## Al$_2$Mg$_2$Se$_5$ [P$\bar{3}$m1, #164], under an applied pressure of 3 GPa
PET-MAD-S 1.6+D3(BJ) (machine-learned potential) results
V/N: 21.6 Å3/atom

## GeMoSe$_3$Te [Pm, #6]
rev-vdW-DF2 results
V/N: 23.5 Å3/atom

## IrNb [Pnma, #62]
HISS results
V/N: 15.8 Å3/atom
lab value: IrNb (P4/mmm): volume 15.68 Å³/atom (diffraction)

## Pd5AgP [P4/mmm]
DFT (r2SCAN) results
V/N: 15.3 Å3/atom

## GaNiSc [P$\bar{6}$2m, #189]
PET-OMat-S (machine-learned potential) results
V/N: 15.6 Å3/atom

## CPd$_3$ [R$\bar{3}$c, #167]
DFT (PBEsol) results
V/N: 12.8 Å3/atom

## SrLa2Al2Ge4 [P1], Cm order
DFT (PBEsol) results
V/N: 22.8 Å3/atom

## CuRh$_2$Te$_4$ [Fd$\bar{3}$m, #227]
MACE-MPA-0 (machine-learned potential) results
V/N: 24.2 Å3/atom

## F$_6$PtZn [R$\bar{3}$, #148]
DFT (PBEsol) results
V/N: 12.5 Å3/atom
lab value: volume 12.37 Å³/atom (diffraction)

## SSnTe [I2$_1$2$_1$2$_1$, #24]
DFT (r2SCAN) results
V/N: 35.2 Å3/atom

## AlPt$_6$Y$_2$ [C2/m, #12], (001) plane strained biaxially by -1.5%
DFT (PBEsol) results
V/N: 17.3 Å3/atom

## C$_2$Nb$_3$P$_2$Sc [P3m1, #156]
DFT (PBEsol) results
V/N: 13.6 Å3/atom

## yttrium oxyiodide (YOI) [R$\bar{3}$m, #166]
PET-OMAD-S+D3(BJ) (machine-learned potential) results
V/N: 21.7 Å3/atom

## Br$_3$KYb [Pm$\bar{3}$m, #221]
hybrid DFT (HSE06) results
V/N: 35.9 Å3/atom

## CaMg$_4$O$_6$Sr [C2/m, #12], (001) plane strained biaxially by +1%
PET-MAD-S 1.6 (machine-learned potential) results
V/N: 12.0 Å3/atom

## BaCa$_2$FGaO$_4$ [I4/mcm, #140], (001) plane strained biaxially by -2%
hybrid DFT (HSE06) results
V/N: 13.3 Å3/atom

## CaGaGeLa [Amm2, #38]
PET-OMat-S (machine-learned potential) results
V/N: 26.8 Å3/atom

## LiPtTaZn [F$\bar{4}$3m, #216]
N12 results
V/N: 14.2 Å3/atom

## C15 Fe$_2$Hf [Fd$\bar{3}$m, #227]
DFT (r2SCAN) results
V/N: 14.5 Å3/atom

## BGaZr$_4$ [P4/mcc, #124], under an applied pressure of 10 GPa
DFT (r2SCAN) results
V/N: 17.2 Å3/atom

## Mg$_3$SSe$_2$TeZn [Amm2, #38]
hybrid DFT (HSE06) results
V/N: 26.2 Å3/atom

## copper aluminate (CuAl$_2$O$_4$) [Fd$\bar{3}$m, #227], +1% strain applied along the [001] axis
DFT (r2SCAN) results
V/N: 9.4 Å3/atom
lab value: unstrained CuAl2O4 (Fd-3m): volume 9.33 Å³/atom (diffraction)

## K2BaIrO4 [I-4m2]
DFT (PBEsol) results
V/N: 17.2 Å3/atom

## Co$_7$Mo [P$\bar{6}$m2, #187]
DFT (r2SCAN) results
remark: doubtful
V/N: 11.1 Å3/atom